C5H6ClN3O (Pnma): calculated and measured properties

### Volume
| source | value | notes |
|---|---|---|
| r²SCAN+rVV10 | 10.29 Å³/atom | calculated |
| experiment | 10.77 Å³/atom | 293 K, diffraction |